compound, space group, system, functional, remark, result, measured
TaGe2, P6222, "(0001) surface, 11.2 Å film", GGA-PBE, doubtful: it includes the strain energy of another functional's geometry, surface energy 1.67 J/m², -
GaAlAsSb, Pm, "neutral aluminum on the arsenic site (site 1 of 4), 32 atoms per supercell, pure elements as reference", PET-OMat-S (machine-learned potential), -, defect formation energy 2.38 eV, -
HfTiN2, P4/mmm, "(110) surface, 4.4 Å film", GGA-PBEsol, -, surface energy 1.64 J/m², -
Ga3PAsSb, Imm2, "(010)-oriented surface, 8.1 Å thin film", WC, doubtful: it includes the strain energy of another functional's geometry, surface energy 0.66 J/m², -
Si2GeSn, P3m1, "(11-20)-oriented surface, slab thickness 8.1 Å, H-passivated", GGA-PBE, -, ionization potential 4.65 eV, -
YNiAl, P-62m, "(10-10)-oriented surface, 18.1 Å thin film", r²SCAN, doubtful: it includes the strain energy of another functional's geometry, surface energy 1.60 J/m², -
C, Fmmm, "substitutional phosphorus atom, substituted fraction x = 1/48", PBE+rVV10L, doubtful: it includes the strain energy of another functional's geometry, substitution energy 3.46 eV, -
ZrSn2Se3S3, -, 2D slab, GGA-PBEsol, doubtful, ionization potential 6.14 eV, -
ZnSiN2, R3m, "(11-20)-oriented surface, 9.3 Å thin film", GGA-PBE, -, theoretical band gap 1.13 eV, -
β-Ga2Se3, Cc, "(010) surface, 12.0 Å film", PET-OMAD-S+D3(BJ) (machine-learned potential), -, surface energy 0.63 J/m², -
rocksalt ScN, Fm-3m, -, PET-OMAD-S (machine-learned potential), -, longitudinal speed of sound in a polycrystal 9.634 km/s; transverse speed of sound in a polycrystal 6.075 km/s; elastic Debye temperature 891.4 K, Debye temperature = 721 K
FeCoNi, P3m1, "(11-20) surface, 6.3 Å film", r2SCAN+rVV10, doubtful: it includes the strain energy of another functional's geometry, surface energy 2.68 J/m², -
GeO2, C2/m, "V substituting for Ge (5-fold site), 1 in 12", r²SCAN, -, net spin moment of the cell 1 μB; largest spin moment on one atom 0.704 μB, -
Sc4Ti3O12, R-3, -, SevenNet-0+D3(BJ) (machine-learned potential), -, energy of formation -3.37 eV per atom, -
Ga2AlAs2Sb, Pmn21, "(100)-oriented surface, 8.2 Å thin film", HSE06@PBE, -, theoretical smallest direct gap 1.662 eV, -
MoReS4, Pmmn, "2D slab, 2 monolayers", LDA, -, theoretical band gap 0.00 eV, -
MgZn2Te3, -, "(100)-oriented slab, slab thickness ca. 11 Å, Miller indices {110} referred to the underlying cubic lattice", PBE+D4, -, ionization potential 5.33 eV, -
NaMo3Se3, P63/m, "(0001)-oriented surface, 9.0 Å thin film", GGA-PBE, -, surface energy 0.90 J/m², -
LaSbTe, P4/nmm, "(100)-oriented surface, 10.9 Å thin film", LDA, doubtful: it includes the strain energy of another functional's geometry, surface energy 1.02 J/m², -
tetragonal ZrAl3, -, "(100)-oriented surface, 10.0 Å thin film", GGA-PBEsol, -, mean distance to the nearest neighbour 2.816 Å; distance between the film's outermost nuclei 8.324 Å; shortest distance between two atoms 2.783 Å, -
C4Si, R-3m, "(10-11)-oriented surface, 9.5 Å thin film", LDA, -, work function 5.29 eV, -
HfTiO4, I-4m2, "(100) surface, 5.8 Å film", LDA, -, theoretical band gap 2.53 eV, "HfTiO4 (orthorhombic, Pbcn): optical gap = 3.42 eV (nanostructure, nanocrystalline sputtered film, allowed indirect transition, optical transmission)"
TiSnS4, Cm, -, r2SCAN+rVV10, doubtful: it includes the strain energy of another functional's geometry, energy of formation -1.00 eV per atom, -
Lu4AlGa3O12, R3, -, MACE-MPA-0 (machine-learned potential), -, energy of formation -2.97 eV per atom, -
15R-ZnS, R3m, -, GGA-PBEsol, -, volume 19.2 Å³ per atom, "volume = 19.85 Å³/atom (15-layer polytype, diffraction)"
Cu2Al3, P-3m1, -, PBE+D3(BJ), "doubtful: the k-mesh, or the interpolation on it, may be too coarse", density of states within about 0.2 eV of the Fermi level 0.284 states/eV per atom, -
Hf3ZrN4, Pm-3m, "neutral zirconium monovacancy, supercell of 32 atoms", GGA-PBE, -, mean outward shift of the defect site's first shell of neighbours 0.035 Å; largest shift of a host atom 0.054 Å, -
HfWCN, P3m1, "(11-20)-oriented surface, 5.9 Å thin film", LDA, -, work function 3.90 eV, -
PbZnO2, P4mm, -, GGA-PBE, doubtful, mean electron mass 0.72 electron masses, -
LiPd2Sn, Fm-3m, "(110)-oriented surface, 4.4 Å thin film", r²SCAN, -, density of states within about 0.2 eV of the Fermi level 0.418 states/eV per atom, -
Hf2CSn MAX phase, P63/mmc, -, SCAN, doubtful, density of states within about 0.4 eV of the Fermi level 0.299 states/eV per atom, -
TaWGe2Si2, -, "(100)-oriented slab, ~8 Å thick, indexed on the ordered crystal's axes, outermost Ge replaced by Pt", r2SCAN+SOC, -, work function 4.83 eV, -